First-principles data

crystal & symmetry & case & measured & functional & result \\
\hline
Gd6O(CO3)6(OH)4 & P3 & - & - & hybrid DFT (HSE06) & calculated least direct gap 5.85 eV \\
RbNbSe2 & P63/mmc & - & - & hybrid DFT (HSE06) & calculated least direct gap 1.37 eV; calculated band gap with spin-orbit coupling 1.18 eV \\
Bi2MgS4 & Pnma, orthorhombic & - & - & DFT (r2SCAN) & calculated least direct gap 1.86 eV \\
LiGdGe30Te24Se8 & Cm, monoclinic & - & - & hybrid DFT (HSE06) & calculated least direct gap 0.76 eV \\
Ba3Ir2O9 & P6_3/mmc, hexagonal & - & - & hybrid DFT (HSE06) & calculated least direct gap 2.25 eV \\
LiF & P6_3/mmc, hexagonal & - & LiF (Fm-3m): band gap 13.6 eV (direct, at zone centre) & hybrid DFT (HSE06) & calculated least direct gap 11.51 eV \\
BiIn(BO3)2 & R-3, rhombohedral & - & - & hybrid DFT (HSE06) & calculated least direct gap 5.43 eV; calculated band gap with spin-orbit coupling 4.34 eV; density 6.27 g/cm³; energy above competing phases 11 meV/atom \\
YInO3 & P6_3cm, hexagonal & - & band gap 3.8 eV (powder, diffuse reflectance edge) & hybrid DFT (HSE06) & calculated least direct gap 3.87 eV; calculated band gap with spin-orbit coupling 3.57 eV \\
zinc-blende CdTe & - & - & band gap 1.5 eV (sphalerite, at Γ) & hybrid DFT (HSE06) & calculated least direct gap 1.51 eV; calculated band gap with spin-orbit coupling 1.21 eV \\
In2Ga3O6(AsO4) & P-3, trigonal & - & - & hybrid DFT (HSE06) & calculated least direct gap 2.85 eV; calculated band gap with spin-orbit coupling 2.62 eV \\
BiCu2SbS4 & P3m1 & - & - & hybrid DFT (HSE06) & calculated least direct gap 0.89 eV \\
MgSc2O4 & P4_122, tetragonal & - & - & HSEsol & calculated least direct gap 6.19 eV; density 3.68 g/cm³; energy above competing phases 79 meV/atom \\
ordered CuW0.5Mo0.5O4 & C2/m, monoclinic & - & - & hybrid DFT (HSE06) & calculated least direct gap 3.49 eV \\
TeO2 & P4_2/mbc, tetragonal & - & TeO2 (alpha-TeO2 (paratellurite), P41212): smallest direct gap 3.79 eV (powder, diffuse reflectance spectroscopy); TeO2 (α, P41212): optical gap 3.75 eV & hybrid DFT (HSE06) & calculated least direct gap 4.78 eV; calculated band gap with spin-orbit coupling 4.71 eV \\
K2CdO2 & Pbcn & - & - & hybrid DFT (HSE06) & calculated least direct gap 2.84 eV \\
Ga2Al4O9 & C2/c, monoclinic & - & - & hybrid DFT (HSE06) & calculated least direct gap 6.68 eV; calculated band gap with spin-orbit coupling 6.50 eV; density 4.89 g/cm³; energy above competing phases 21 meV/atom \\
Al14O20(O2) & C2/m, monoclinic & NM calculation & - & DFT (r2SCAN) & calculated least direct gap 3.11 eV \\
SrIr2P2 & P3_221, trigonal & - & - & hybrid DFT (HSE06) & calculated least direct gap 0.62 eV; calculated band gap with spin-orbit coupling 0.51 eV \\
TlLaMo2O8 & I-4, tetragonal & - & - & hybrid DFT (HSE06) & calculated least direct gap 3.22 eV; calculated band gap with spin-orbit coupling 3.03 eV \\
VMnFeSi & F-43m, cubic & - & - & hybrid DFT (HSE06) & calculated least direct gap 1.11 eV \\
CrWO6 & C2/m, monoclinic & - & - & hybrid DFT (HSE06) & calculated least direct gap 2.17 eV; calculated band gap with spin-orbit coupling 2.14 eV \\
BaThAs2 & R-3m, rhombohedral & - & - & hybrid DFT (HSE06) & calculated least direct gap 0.95 eV; density 6.79 g/cm³ \\
Na2Mg2NiGa4Al18Ti2O41 & R3m, rhombohedral & - & - & hybrid DFT (HSE06) & calculated least direct gap 3.22 eV \\
ordered Sr0.5Ca1.5Ga2AlO7 & Cm, monoclinic & - & - & hybrid DFT (HSE06) & calculated least direct gap 4.67 eV; calculated band gap with spin-orbit coupling 4.61 eV; density 3.40 g/cm³; energy above competing phases 33 meV/atom \\